DFT results

| formula | space group | system | experiment | method | remark | result |
|---|---|---|---|---|---|---|
| RbGaGeBr2Cl4 | C2 | - | - | TPSSh | - | computed band gap 3.32 eV |
| tetragonal La-Ti-In compound LaTi2In3 | P4/mmm | - | - | HSE | - | density of states within about 0.2 eV of the Fermi level 0.533 states/eV per atom; spin polarisation near the Fermi level -3.26 %; largest spin moment on one atom 1.464 μB |
| cubic zinc phosphide (Zn7P) | Fm-3m | - | - | HSE | doubtful: it includes the strain energy of another functional's geometry | formation energy 0.10 eV/atom |
| A15 Nb3Rh | - | -1% uniaxial strain parallel to [110] | unstrained Nb3Rh (Pm-3n): volume = 16.73 Å³/atom (diffraction) | HSE | - | volume 16.8 Å³/atom |
| tetragonal Hf-Ta-Mn compound HfTaMn2 | P4/mmm | - | - | PBEsol+SOC | - | magnetic moment 0.11 μB/atom |
| MgSnS3 | R-3 | - | - | rVV10 | - | formation energy -0.91 eV/atom |
| trigonal zirconium titanium niobium nitride (Zr3Ti2NbN6) | P3m1 | - | - | GGA-PBEsol | - | lowest optical phonon at the zone centre (negative if imaginary) 103.9 cm⁻¹ |
| 2H-YCuO2 | - | - | - | GGA-PBEsol | - | volume 15.0 Å³/atom |